1. TiRuPtSi2 in I-4m2, on the lattice of ZrRuPtSi2: GGA-PBEsol (remark: without LO-TO splitting) highest-frequency Γ mode without LO–TO splitting 548 cm-1
2. wurtzite BeO in P63mc, at 6 GPa: GGA-PBEsol (remark: without LO-TO splitting) highest-frequency Γ mode without LO–TO splitting 891 cm-1 [lab value: BeO (bromellite, P63mc) at ambient pressure: highest zone-centre phonon = 1097 cm⁻¹ (Raman)]
3. AlB2-type ScB2 in P6/mmm: PET-OMAD-S (machine-learned potential) (remark: without LO-TO splitting) highest-frequency Γ mode without LO–TO splitting 766 cm-1
4. rock-salt silver monochloride in Fm-3m: GGA-PBEsol (remark: without LO-TO splitting) highest-frequency Γ mode without LO–TO splitting 118 cm-1 [lab value: highest zone-centre phonon = 105 cm⁻¹ (290 K, far-infrared reflection)]
5. Cd2HgS3 in I-4m2: GGA-PBEsol (remark: without LO-TO splitting) highest-frequency Γ mode without LO–TO splitting 282 cm-1
6. ScAl2N3 in P3m1: PET-OMAD-S (machine-learned potential) (remark: without LO-TO splitting) highest-frequency Γ mode without LO–TO splitting 765 cm-1
7. L21 ZrAu2In: PET-OMAD-S (machine-learned potential) (remark: without LO-TO splitting) highest-frequency Γ mode without LO–TO splitting 137 cm-1
8. ω-titanium, -0.5% biaxial strain in the (0001) plane: MEAM (force field) (remark: without LO-TO splitting) highest-frequency Γ mode without LO–TO splitting 258 cm-1
9. HfNbCN in P3m1: PET-MAD-S 1.6 (machine-learned potential) (remark: without LO-TO splitting) highest-frequency Γ mode without LO–TO splitting 699 cm-1
10. SrMg2Sb2 in P-3m1: GGA-PBEsol (remark: without LO-TO splitting) highest-frequency Γ mode without LO–TO splitting 238 cm-1
11. ordered Hf0.5Zr0.5N in P4/nmm: SevenNet-0 (machine-learned potential) (remark: without LO-TO splitting) highest-frequency Γ mode without LO–TO splitting 457 cm-1
12. ordered ZnS0.5Se0.5 in P3m1, -0.8% biaxial strain in the (0001) plane: Stillinger-Weber (force field) (remark: without LO-TO splitting) highest-frequency Γ mode without LO–TO splitting 449 cm-1
13. layered lithium cobalt dioxide, -1% biaxial strain in the (10-10) plane: GGA-PBEsol (remark: without LO-TO splitting) highest-frequency Γ mode without LO–TO splitting 594 cm-1 [lab value: unstrained LiCoO2 (rhombohedral layered, R-3m): highest zone-centre phonon = 595 cm⁻¹ (Raman spectroscopy)]
14. AlB2-type yttrium diboride: PET-OMAD-S (machine-learned potential) (remark: without LO-TO splitting) highest-frequency Γ mode without LO–TO splitting 619 cm-1
15. elpasolite caesium silver bismuth chloride, at 1 GPa: GGA-PBEsol (remark: without LO-TO splitting) highest-frequency Γ mode without LO–TO splitting 288 cm-1 [lab value: Cs2AgBiCl6 (Fm-3m) at ambient pressure: highest zone-centre phonon = 282 cm⁻¹ (powder, Raman)]
16. calcium dicarbide-I: GGA-PBEsol (remark: without LO-TO splitting) highest-frequency Γ mode without LO–TO splitting 1862 cm-1 [lab value: highest zone-centre phonon = 1864 cm⁻¹ (powder, Raman at room temperature)]